As measured, K0.30MoO3 (alloy, C2/m) has a Debye temperature of 320 K (calorimetric, low-temperature specific heat). Calculations on potassium blue bronze (K3Mo10O30) with BLYP yield a longitudinal acoustic velocity (vL) of 4.21 km/s, a S-wave velocity VS of 2.43 km/s and a characteristic Debye temperature Θ of 267 K. When FeO (Fm-3m) is measured, the bulk modulus is 153 GPa (wustite, isothermal). With r2SCAN+U, we obtain for FeO (ferrous oxide) in Fm-3m a bulk elastic modulus of 159 GPa. When EuF2 (Fm-3m) is measured, the zone-centre LO phonon is 347 cm⁻¹ (fluorite, 298 K). With AM05, we obtain for cubic europium difluoride (remark: the same as without the splitting, since it is a metal in AM05) a highest phonon frequency as q → 0 including the nonanalytic term of 272 cm⁻¹. Experiment gives Cu2ZnGeSe4 (I-42m) a volume of 21.73 Å³/atom (diffraction). Calculations on stannite CZGSe in I-42m with HSE06 yield an atomic volume of 22.1 Å3/atom. Calculations on Fe7C3 in Pnma with BEEF-vdW yield an enthalpy of formation of 0.12 eV per atom. Calculations on double perovskite barium magnesium tungstate in Fm-3m with optB86b-vdW yield an enthalpy of formation of -2.98 eV per atom. In the lab, Mg2SiO4 (Pnma) shows a volume of 10.37 Å³/atom (diffraction). With r²SCAN, we obtain for forsterite (dimagnesium silicate) an atomic volume of 10.3 Å3/atom. In the lab, BeO (P63mc) shows a shear modulus of 161.8 GPa (polycrystal, 298 K), a Young's modulus of 300 GPa (ceramic, sintered), a Poisson's ratio of 0.26 (hexagonal, ceramic, 99.5% pure), a C11 of 460.6 GPa (wurtzite, single crystal, 298 K, adiabatic), a C12 of 126.5 GPa (wurtzite, 298 K, ultrasonic) and a C13 of 88.48 GPa (wurtzite, single crystal, 298 K, adiabatic). Calculations on wurtzite BeO in P63mc with r²SCAN yield an isotropic shear modulus of 167 GPa, an isotropic modulus of elasticity E of 402 GPa, an orientation-averaged Poisson's ratio of 0.203, an elastic constant C11 of 463 GPa, an elastic constant C12 of 126 GPa and an elastic constant C13 of 87.6 GPa. Measurements on LaCuOSe (P4/nmm) find a volume of 18.19 Å³/atom (diffraction). With r²SCAN, we obtain for LaCuOSe (lanthanum copper oxyselenide) in P4/nmm an atomic volume of 18.1 Å3/atom. With HSE06, we obtain for rutile ruthenium oxide (remark: in its own antiferromagnetic order) a total magnetic moment per atom of 0.00 μ_B/atom. With revPBE, we obtain for TlAgSe2 in P-31m a total magnetic moment per atom of 0.00 μ_B/atom. With revTPSS, we obtain for C15 ZrV2 in Fd-3m an enthalpy of formation of 0.06 eV per atom. Calculations on chalcopyrite AgFeSe2 with HSE06 yield a Fe spin magnetic moment ms of 3.73 μB. Calculations on Cs3Cu2I5 in Pnma with MS2 yield an enthalpy of formation of -1.03 eV per atom. In the lab, Tl6SeI4 (P4/mnc) shows a volume of 37.04 Å³/atom (diffraction). With PBE, we obtain for Tl6SeI4 (thallium selenide iodide) in P4/mnc an atomic volume of 41.5 Å3/atom. With LC-ωPBE, we obtain for α-MgH2 in P42/mnm (on the r2SCAN structure) a calculated Eg^dir of 10.98 eV. As measured, Sc2Co (I4/mcm) has a = 6.375, c = 5.616 Å (CuAl2 type). With r²SCAN, we obtain for Sc2Co in I4/mcm a lattice parameter a of 6.325 angstrom and a unit-cell edge length c of 5.623 angstrom. Calculations on Fe4O5 in Cmcm with r2SCANh yield a calculated energy band gap of 0.00 eV. With PBE+U, we obtain for orthorhombic iron diselenide an isotropic shear modulus of 28.3 GPa, an isotropic modulus of elasticity E of 72.4 GPa, an orientation-averaged Poisson's ratio of 0.279, an elastic constant C11 of 125 GPa, an elastic constant C12 of 35.8 GPa and an elastic constant C13 of 32.1 GPa. In the lab, HoMnO3 (P63cm) shows a = 6.136, c = 11.42 Å (hexagonal, LuMnO3 type, 298 K, cooled from 1100 °C, X-ray diffraction). With revPBE+D3, we obtain for HoMnO3 in P63cm a lattice parameter a of 6.085 angstrom and a unit-cell edge length c of 11.484 angstrom. Measurements on GaSb (F-43m) find a highest zone-centre phonon of 226 cm⁻¹ (by Raman scattering, on a bulk sample). Calculations on zinc-blende gallium(III) antimonide in F-43m with r²SCAN (remark: without LO-TO splitting) yield an ω_max(Γ) of 223 cm⁻¹. Experiment gives NiSO4·H2O (C2/c) a bulk modulus of 63.4 GPa (single crystal, single-crystal XRD in a diamond-anvil cell to 2.3 GPa). Calculations on dwornikite (NiSO4·H2O) with optB86b-vdW yield a bulk elastic modulus of 71 GPa. Experiment gives BaCuTeF (P4/nmm) a = 4.43, c = 9.371 Å (cell quoted from ICSD entry 245624). Calculations on BaCuTeF in P4/nmm with r2SCAN+rVV10 yield a lattice parameter a of 4.405 angstrom and a unit-cell edge length c of 9.288 angstrom. In experiments on Ba3MgNb2O9 (P-3m1), a = 5.776, c = 7.089 Å (hexagonal perovskite, ceramic, 298 K). Calculations on 1:2 ordered perovskite barium magnesium niobium oxide with HSE06 yield a lattice parameter a of 5.770 angstrom and a unit-cell edge length c of 7.083 angstrom.